Simulation summary

At the r²SCAN level, triclinic YCuW2O8 (P-1) shows a linear pressure coefficient of Eg of -43.5 meV/GPa, a calculated dE_g/d ln V of 3.72 eV and a K of 85.4 GPa.
At the r2SCAN+rVV10 level, C6H12Cl2MnN4O2 (P21/c) shows a linear pressure coefficient of Eg of -106 meV/GPa, a calculated dE_g/d ln V of 1.63 eV, a calculated hydrostatic deformation potential of the lowest direct gap (dE/d ln V) of 1.67 eV, a d ln μ/d ln V of the magnetic moment μ of 0.01 and a K of 15.4 GPa.
At the r2SCAN+rVV10 level, C4H4ILiO5 (P21/c) shows a linear pressure coefficient of Eg of -77.8 meV/GPa, a calculated dE_g/d ln V of 1.29 eV, a calculated hydrostatic deformation potential of the lowest direct gap (dE/d ln V) of 0.53 eV and a K of 16.6 GPa.
At the r²SCAN level, Sr6MnN5 (P63/mcm) shows a linear pressure coefficient of Eg of 4.8 meV/GPa, a calculated dE_g/d ln V of -0.32 eV, a calculated hydrostatic deformation potential of the lowest direct gap (dE/d ln V) of -0.38 eV, a d ln μ/d ln V of the magnetic moment μ of 0.50 and a K of 68.0 GPa.
According to r2SCAN+U, Ba2YCoO5 (P21/c) has a linear pressure coefficient of Eg of -13.1 meV/GPa, a calculated dE_g/d ln V of 1.09 eV, a calculated hydrostatic deformation potential of the lowest direct gap (dE/d ln V) of 1.32 eV, a d ln μ/d ln V of the magnetic moment μ of 0.04 and a K of 83.2 GPa.
At the r²SCAN level, hexagonal CaNb4O11 (P6322) shows a linear pressure coefficient of Eg of 16.9 meV/GPa, a calculated dE_g/d ln V of -2.97 eV, a calculated hydrostatic deformation potential of the lowest direct gap (dE/d ln V) of -3.10 eV and a K of 176 GPa.
According to r²SCAN, Hf3Ni4Sb4 (I-42m) has a linear pressure coefficient of Eg of 3.0 meV/GPa, a calculated dE_g/d ln V of -0.37 eV, a calculated hydrostatic deformation potential of the lowest direct gap (dE/d ln V) of -0.82 eV and a K of 122 GPa.
According to r2SCAN+rVV10, monoclinic CaLa2Se4 (P2/m) has a linear pressure coefficient of Eg of -62.4 meV/GPa, a calculated dE_g/d ln V of 2.49 eV, a calculated hydrostatic deformation potential of the lowest direct gap (dE/d ln V) of 2.68 eV and a K of 40.0 GPa.
According to r²SCAN, half-Heusler TiNiGe (F-43m) has a linear pressure coefficient of Eg of 5.9 meV/GPa, a calculated dE_g/d ln V of -0.94 eV, a calculated hydrostatic deformation potential of the lowest direct gap (dE/d ln V) of -0.61 eV and a K of 160 GPa.
At the r2SCAN+U level, trigonal Ba3Nb2VO9 (P-3m1) shows a linear pressure coefficient of Eg of -33.6 meV/GPa, a calculated dE_g/d ln V of 4.91 eV, a calculated hydrostatic deformation potential of the lowest direct gap (dE/d ln V) of 4.41 eV, a d ln μ/d ln V of the magnetic moment μ of 0.47 and a K of 146 GPa.
According to r2SCAN+U, KMnP4O12 (C2/m) has a linear pressure coefficient of Eg of 50.4 meV/GPa, a calculated dE_g/d ln V of -2.21 eV, a calculated hydrostatic deformation potential of the lowest direct gap (dE/d ln V) of -2.22 eV, a d ln μ/d ln V of the magnetic moment μ of 0.06 and a K of 43.8 GPa.
According to r2SCAN+rVV10, triclinic CuIn3Se5 (P1) has a linear pressure coefficient of Eg of 24.2 meV/GPa, a calculated dE_g/d ln V of -0.92 eV, a calculated hydrostatic deformation potential of the lowest direct gap (dE/d ln V) of -0.92 eV and a K of 38.0 GPa.
At the r²SCAN level, SnS2 (Fd-3m) shows a linear pressure coefficient of Eg of -32.6 meV/GPa, a calculated dE_g/d ln V of 1.45 eV, a calculated hydrostatic deformation potential of the lowest direct gap (dE/d ln V) of 0.72 eV and a K of 44.5 GPa. When SnS2 (P-3m1) is measured, the bulk modulus is 27.9 GPa.
According to r²SCAN, monoclinic Cu(BF4)F (C2/c) has a linear pressure coefficient of Eg of -32.8 meV/GPa, a calculated dE_g/d ln V of 0.71 eV, a calculated hydrostatic deformation potential of the lowest direct gap (dE/d ln V) of 0.75 eV, a d ln μ/d ln V of the magnetic moment μ of 0.02 and a K of 21.8 GPa.
According to r2SCAN+rVV10, tetragonal Ca4GeSe5 (I4) has a linear pressure coefficient of Eg of -81.2 meV/GPa, a calculated dE_g/d ln V of 4.16 eV, a calculated hydrostatic deformation potential of the lowest direct gap (dE/d ln V) of 4.09 eV and a K of 51.3 GPa.
According to r²SCAN, Ba3WO6 (R-3) has a linear pressure coefficient of Eg of 17.9 meV/GPa, a calculated dE_g/d ln V of -1.58 eV, a calculated hydrostatic deformation potential of the lowest direct gap (dE/d ln V) of -1.74 eV and a K of 87.9 GPa.
According to r²SCAN, triclinic Lu11Y5O24 (P1) has a linear pressure coefficient of Eg of 15.2 meV/GPa, a calculated dE_g/d ln V of -2.41 eV, a calculated hydrostatic deformation potential of the lowest direct gap (dE/d ln V) of -2.41 eV and a K of 159 GPa.
According to r²SCAN, CaFeOS (P63mc) has a linear pressure coefficient of Eg of -20.8 meV/GPa, a calculated dE_g/d ln V of 1.60 eV, a calculated hydrostatic deformation potential of the lowest direct gap (dE/d ln V) of 1.15 eV, a d ln μ/d ln V of the magnetic moment μ of 0.21 and a K of 76.9 GPa.
According to r2SCAN+U, Mn2(HPO3)F2 (Pnma) has a linear pressure coefficient of Eg of 20.6 meV/GPa, a calculated dE_g/d ln V of -1.30 eV, a calculated hydrostatic deformation potential of the lowest direct gap (dE/d ln V) of -1.26 eV, a d ln μ/d ln V of the magnetic moment μ of 0.04 and a K of 62.8 GPa.
According to r²SCAN, cubic TaFeAs (F-43m) has a linear pressure coefficient of Eg of -0.8 meV/GPa, a calculated dE_g/d ln V of 0.17 eV, a calculated hydrostatic deformation potential of the lowest direct gap (dE/d ln V) of -1.77 eV and a K of 213 GPa.
According to r²SCAN, NaYSiO4 (Pnma) has a linear pressure coefficient of Eg of 44.8 meV/GPa, a calculated dE_g/d ln V of -4.67 eV, a calculated hydrostatic deformation potential of the lowest direct gap (dE/d ln V) of -5.20 eV and a K of 104 GPa.
According to r2SCAN+rVV10, orthorhombic Sr2CdAsP (Cmc21) has a linear pressure coefficient of Eg of 64.1 meV/GPa, a calculated dE_g/d ln V of -3.03 eV, a calculated hydrostatic deformation potential of the lowest direct gap (dE/d ln V) of -3.03 eV and a K of 47.2 GPa.
According to r2SCAN+U, zircon-type praseodymium chromate(V) (remark: 4f levels left out; 4f moments left out) has a linear pressure coefficient of Eg of 0.8 meV/GPa, a calculated dE_g/d ln V of -0.10 eV, a calculated hydrostatic deformation potential of the lowest direct gap (dE/d ln V) of -0.10 eV, a d ln μ/d ln V of the magnetic moment μ of 0.19 and a K of 119 GPa.
At the r²SCAN level, rhombohedral Sr3InAlO6 (R-3c) shows a linear pressure coefficient of Eg of 46.3 meV/GPa, a calculated dE_g/d ln V of -5.66 eV, a calculated hydrostatic deformation potential of the lowest direct gap (dE/d ln V) of -5.05 eV and a K of 122 GPa.
At the r2SCAN+U level, La3VO5(OH)3 (P21/m) shows a linear pressure coefficient of Eg of -27.6 meV/GPa, a calculated dE_g/d ln V of 2.61 eV, a calculated hydrostatic deformation potential of the lowest direct gap (dE/d ln V) of 2.53 eV, a d ln μ/d ln V of the magnetic moment μ of 0.28 and a K of 94.4 GPa.
According to r²SCAN, monoclinic MgAlO(PO4) (P21/c) has a linear pressure coefficient of Eg of 44.6 meV/GPa, a calculated dE_g/d ln V of -4.66 eV, a calculated hydrostatic deformation potential of the lowest direct gap (dE/d ln V) of -4.78 eV and a K of 104 GPa.
According to r²SCAN, trigonal AlMoSbO6 (P-31c) has a linear pressure coefficient of Eg of -1.9 meV/GPa, a calculated dE_g/d ln V of 0.44 eV, a calculated hydrostatic deformation potential of the lowest direct gap (dE/d ln V) of 0.40 eV, a d ln μ/d ln V of the magnetic moment μ of 0.20 and a K of 227 GPa.
At the r²SCAN level, orthorhombic Cs2LiVO4 (Cmc21) shows a linear pressure coefficient of Eg of 13.8 meV/GPa, a calculated dE_g/d ln V of -0.44 eV, a calculated hydrostatic deformation potential of the lowest direct gap (dE/d ln V) of -0.53 eV and a K of 31.9 GPa.
According to r²SCAN, monoclinic LaTa2O5N (P21) has a linear pressure coefficient of Eg of 12.9 meV/GPa, a calculated dE_g/d ln V of -2.27 eV, a calculated hydrostatic deformation potential of the lowest direct gap (dE/d ln V) of -1.89 eV and a K of 176 GPa.
At the r2SCAN+rVV10 level, orthorhombic K3InP2 (Ibam) shows a linear pressure coefficient of Eg of 166 meV/GPa, a calculated dE_g/d ln V of -3.35 eV, a calculated hydrostatic deformation potential of the lowest direct gap (dE/d ln V) of -3.35 eV and a K of 20.2 GPa.
At the r2SCAN+rVV10 level, monoclinic InSbSe (Cm) shows a linear pressure coefficient of Eg of -4.9 meV/GPa, a calculated dE_g/d ln V of 0.15 eV, a calculated hydrostatic deformation potential of the lowest direct gap (dE/d ln V) of -0.66 eV and a K of 31.0 GPa.
At the r2SCAN+U level, orthorhombic chromium molybdate shows a linear pressure coefficient of Eg of -54.6 meV/GPa, a calculated dE_g/d ln V of 2.17 eV, a calculated hydrostatic deformation potential of the lowest direct gap (dE/d ln V) of 1.76 eV, a d ln μ/d ln V of the magnetic moment μ of 0.05 and a K of 39.7 GPa. In the lab, Cr2Mo3O12 (monoclinic P2_1/a (alpha), P21/c) shows a bulk modulus of 28.7 GPa (high-pressure synchrotron powder XRD).